Computed values

Formula & Symmetry & System & experiment & Functional & Remark & Result \\
\hline
ordered W$_{0.5}$Mo$_{0.5}$SSe & Pm & biaxially strained by +3% in the (001) plane & W0.5Mo0.5SSe (alloy, P63/mmc): optical gap = 1.74 eV (nanostructure, UV-Vis absorbance) & GFN1-xTB (tight binding) & doubtful: it relaxed to a cell whose proportions differ from the given one's by over 8% & calculated E$_g$ 0.73 eV \\
CoEu$_4$Sn & F-43m & - & - & PBE+U & - & maximum local spin moment 6.860 Bohr magnetons \\
Si$_2$TiW & Pmc2$_1$ & - & - & PBEsol & - & maximum first-shell W–neighbour separation r$_{max}$ 2.592 Å \\
ordered GaP$_{0.8}$As$_{0.2}$ & R3m & ε_[1-100] = -0.8%, uniaxial & - & PBEsol & - & average Poisson strain 0.186 % \\
HfS$_2$Se$_2$Sn & P3m1 & biaxially strained by -3% in the (0001) plane & - & GW (G0W0 from PBE) & - & calculated E$_g$ 0.84 eV \\
CdZn3O4 & Amm2 & +4.5% biaxial strain in the (001) plane, other dimensions held & - & SevenNet-l3i5+D3(BJ) (machine-learned potential) & without LO-TO splitting & top zone-centre optical mode 474 cm-1 \\
gamma-Nb4N3 & I4/mmm & - & - & MS2 & - & density of states N(E) averaged over approximately E$_F$ ± 0.2 eV 0.397 states/eV per atom \\
BiMgRb & P4/nmm & keeping the KMgBi lattice & - & PBEsol & - & average electron effective mass 0.07 m_e \\
ordered Na$_2$Mo$_{0.5}$W$_{0.5}$O$_4$ & F-43m & ε_[110] = +2.4%, uniaxial & - & r²SCAN & - & calculated E$_g$^dir 4.917 eV \\
Al$_2$Cd$_2$InO$_8$Sc & Pm & at 6 GPa & - & optB88-vdW & - & calculated E$_g$ 1.67 eV \\
SrCu2O3 & Cmmm & -1.2% biaxial strain in the (010) plane & - & PBEsol & - & average volume per atom 12.9 Å³/atom \\
Sb$_2$SeTe$_2$ & - & two-dimensional crystal, ε = +1.5% along the shortest lattice translation, zero transverse strain & - & r²SCAN & doubtful & electron affinity 4.26 eV \\
Ba$_2$O$_6$SnTi & Pmm2 & ε_[001] = -0.8%, uniaxial & - & PET-OMAD-S (machine-learned potential) & - & average volume per atom 13.4 Å³/atom \\
CuIn$_4$ & I4/mmm & ε_[001] = +2%, uniaxial & - & PBE & - & average Poisson strain -0.709 % \\
CoNiSi$_6$Ti & P3m1 & ε_[1-100] = -2%, uniaxial & - & AM05 & - & average volume per atom 13.8 Å³/atom \\
GdHgMgPt & F-43m & at 3 GPa & - & PBEsol+U & - & magnetic moment 1.81 μB/atom \\
orthorhombic AlCsH$_4$ & - & - & - & PBE & doubtful & hole effective mass (harmonic mean over directions) 3.280 m_e \\
Ni$_3$PtSi$_4$ & Pm & strained +6.75% in shear between [100] and [010] & - & PET-MAD-S 1.6 (machine-learned potential) & - & total energy per atom referenced to zero strain 18.85 meV per atom; τ$_{shear}$ 6.997 GPa \\
TaWS4 & P-6m2 & - & - & r²SCAN & - & density of states N(E) averaged over approximately E$_F$ ± 0.2 eV 0.381 states/eV per atom \\
MoP & P-6m2 & at 2.5 GPa & MoP (P-6m2) at ambient pressure: volume = 14.35 Å³/atom (diffraction) & PBE & - & average volume per atom 14.3 Å³/atom \\
cubic O$_3$SrTi & - & at 3 GPa & O3SrTi (Pm-3m) at ambient pressure: band gap = 3.2 eV (298 K) & HSE06 & - & calculated E$_g$ 3.25 eV \\
ordered Sc$_{1.5}$Al$_{0.5}$BN$_3$ & Cm & - & - & r²SCAN & - & average volume per atom 10.7 Å³/atom \\
HfO$_4$Si & Cmmm & - & HfO4Si (I41/amd): highest zone-centre phonon = 1018 cm⁻¹ (Raman spectroscopy) & PBEsol & without LO-TO splitting & top zone-centre optical mode 853 cm-1 \\
FZr & R-3m & - & - & optB88-vdW & - & average electron speed at the Fermi level 2.405 10⁵ m/s \\